Simulation summary

We ran SevenNet-0 (machine-learned potential) on PtPdAu2 in P2/m and found that its incompressibility is 165 GPa.

We ran LDA on ordered ZnS0.6Se0.4 in R3m (-2.4% uniaxial strain parallel to [1-100]) and found that its harmonic mean of the directional hole effective masses is 0.340 m_0, its strain energy is 3.510 meV atom⁻¹ and its tension-positive uniaxial stress is -2.225 GPa.

We ran PBEsol on CdZnO2 in P4/nmm and found that its DOS within ~0.2 eV of EF is 0.179 states/eV per atom.

We ran PBE on ordered SnS0.25Se1.75 in C2 (fixed Ge4SSe7 cell) and found that its harmonic mean of the directional hole effective masses is 0.373 m_0.

When Ruddlesden-Popper MnSr2O4 is calculated with PBEsol (remark: doubtful), the conduction-band effective mass is 0.38 m_0.

When ordered W0.5Mo0.5Se2 in C2/m (-1.5% uniaxial strain parallel to [010]) is calculated with HSE06@PBE, the calculated bandgap energy is 1.2 eV. Measurements on W0.5Mo0.5Se2 (monolayer, P63/mmc) find an optical gap of 1.63 eV (monolayer, 12 K, photoluminescence).

When Pb2ZrSnO6 in Pmm2 (+1.5% uniaxial strain along [100]) is calculated with PBE, the strain energy is 1.726 meV atom⁻¹ and the tension-positive uniaxial stress is 2.661 GPa.

When CaHfO2F2 in R3m is calculated with revPBE, the cell volume per atom is 13 Å^3/atom.

When calcite-type CrBO3 is calculated with PBEsol, the lowest optical phonon frequency at Γ (imaginary shown as negative) is 264.5 1/cm.

We ran r2SCAN on AgPd3 in I4/mmm and found that its DOS within ~0.2 eV of EF is 1.177 states/eV per atom and its ⟨vF⟩ is 2.652 10⁵ m/s.

When Hf2BiNaO6 in I-42m is calculated with PET-OMat-S (machine-learned potential) (remark: without LO-TO splitting), the maximum zone-center phonon frequency (no LO-TO splitting) is 803 1/cm.

When Ge2SSe in Pmn21 is calculated with r²SCAN+rVV10, the harmonic mean of the directional hole effective masses is 0.355 m_0.

When cubic perovskite RbZnF3 in Pm-3m is calculated with LDA+U, the calculated smallest direct gap is 5.930 eV.

When TaW2Mo in P2/m (+0.75% biaxial strain in the (001) plane) is calculated with PBEsol, the maximum distance from Mo to its first-shell neighbors is 2.777 Å and the strain perpendicular to the (001) plane is -0.640 %.

We ran MACE-MPA-0+D3(BJ) (machine-learned potential) on Cs2RbI3 in I4/mmm (+1.5% uniaxial strain along [001]) and found that its cell volume per atom is 54 Å^3/atom.

When RuNiGe2 in Pmc21 is calculated with vdW-DF-cx, the calculated bandgap energy is 0.0 eV.